Computed values

When Ba5Nb4O15 (P-3m1, No. 164) is calculated with MS2, the mean atomic volume is 14 A^3/atom. When it is measured, the volume is 14.28 Å³/atom (298 K, diffraction).